First-principles data

PBE predicts that BaPbHf2O6 in Pmm2 (remark: doubtful) has a directional harmonic mean hole mass ⟨1/mh*⟩⁻¹ of 1.492 m_e.
r²SCAN gives Bi2RuAlO6 in P4/mmm (remark: doubtful: it includes the strain energy of another functional's geometry) a formation energy per atom of -1.5 eV atom⁻¹.
HSE03 predicts that CdI2-type hafnium disulphide (-2% biaxial strain in the (0001) plane) has a calculated minimum vertical band gap of 2.354 eV.
SevenNet-l3i5 (machine-learned potential) gives In2Ga2AlP5 in Cm a formation energy per atom of -0.4 eV atom⁻¹.
WC predicts that Hg3S2Te in I-4m2 has a θD from the mean sound velocity of 149.1 K.
PET-OMat-S+D3(BJ) (machine-learned potential) gives SrLaGaO4 (strontium lanthanum gallate) in I4mm (-0.75% biaxial strain in the (110) plane) an average volume per atom of 13 Å³/atom.
r²SCAN gives WCo3PtNi3 in P-4m2 (-2% uniaxial strain along [110]) a mean ε_trans of 0.505 %.
GW (G0W0@PBE) gives stishovite (silicon dioxide) in P4_2/mnm a calculated minimum vertical band gap of 7.936 eV. When SiO2 (P42/mnm) is measured, the optical gap is 8.75 eV (single crystal, 290 K, optical absorption threshold).
PET-OMat-S (machine-learned potential) gives MgGeN2 (magnesium germanium nitride) in P3m1 (remark: without LO-TO splitting) an ω_max(Γ) of 787 1/cm.
PBEsol predicts that Hf2GeSiO8 in I-4m2 (on the lattice of Hf2SnSiO8) has a directional harmonic mean hole mass ⟨1/mh*⟩⁻¹ of 2.522 m_e.
SevenNet-0+D3(BJ) (machine-learned potential) gives PbZrO2I2 in P4mm an elastic constant C44 of 12.22 GPa and a VRH Poisson's ratio of 0.281.
LDA predicts that La2ScFeO6 in P4/mmm has a mean density of states in a window of roughly ±0.2 eV centred on EF of 0.368 states/eV per atom, a spin polarization P close to the Fermi level of -78.68 % and a maximum spin magnetic moment on a single atom of 1.849 μ_B.
PBEsol predicts that GeTiO4 in Pmn2_1 (on the lattice of GeSiO4) has a mean nearest-neighbour distance of 1.836 Å and an average distance from the Ti site to its 6 nearest neighbors of 1.878 Å.
PET-MAD-S 1.6 (machine-learned potential) gives ZrNbSe4 in P-3m1 (remark: doubtful: it includes the strain energy of another functional's geometry) a formation energy per atom of -1.2 eV atom⁻¹.
PBE gives LaCo5Ga in P6_3/mmc a maximum spin magnetic moment on a single atom of 1.520 μ_B.
MACE-MPA-0 (machine-learned potential) gives VMoN2 in P63/mmc (+0.8% biaxial strain in the (0001) plane) an average volume per atom of 10 Å³/atom.